Zr₂Zn₂GaAl [P6̄m2] was studied in GGA-PBEsol, where its lowest zone-center optical phonon frequency (negative if imaginary) equals 65.07 1/cm.
Within GGA-PBEsol, MgCdGe₂P₄ [I4̄] (in the unit cell of MgCdSi₂P₄) (remark: doubtful) is found to have a static dielectric constant ε_0 of 12.7.
Within PBEsol+SOC, PrAuSi [P6₃mc] is found to have a density of electronic states g(E) within roughly 0.2 eV on either side of the Fermi level of 2.422 states/eV per atom, a largest single-site spin moment (m_max) of 1.890 μ_B and a magnitude of the largest atomic orbital magnetic moment of 1.662 μ_B.
Within PET-OMat-S (machine-learned potential), MoP [P-6m2] (-1.5% biaxial strain in the (11-20) plane) (remark: without LO-TO splitting) is found to have a top zone-centre optical mode of 416 1/cm. As measured, unstrained MoP (P-6m2) has a highest zone-centre phonon of 409 cm⁻¹ (single crystal, Raman at room temperature).
Ba2LaTaO6 [C2/m] (at 2.5 GPa) was studied in HSE, where its calculated band gap E_g equals 5.15 eV.
YRh₂GaBC [Fmm2] was studied in GGA-PBEsol (remark: doubtful: the cell and its end members may not have kept one structure), where its energy relative to the composition-weighted average of YRh₂B₂C and YRh₂Ga₂C in their I4/mmm forms equals -4.028 meV/atom.
Pt₃IrSi₂ [Cm] was studied in PET-OMat-S (machine-learned potential), where its V/N equals 15.5 A^3/atom.
Within HSE03+SOC, Cs₂Ag₂ZnHgSe₄ [C222] is found to have an average electron effective mass of 0.19 m_0.
GaAlAs₂ [P3m1] was studied in r2SCAN+D3(BJ), where its V/N equals 22.5 A^3/atom.
Na₂BiIO₆ [Fm3̄m] was studied in TASK, where its calculated band gap E_g equals 2.32 eV.
nadorite (PbSbO₂Cl) was studied in r²SCAN, where its one-third of the trace of the high-frequency dielectric tensor equals 5.184 and its directionally averaged long-wavelength refractive index equals 2.277. Experimentally, it has a refractive index of 2.35 (nadorite, single crystal, at 671 nm, lithium light).
NbW₂RuN₄ [P3m1] was studied in r²SCAN, where its V/N equals 10.3 A^3/atom.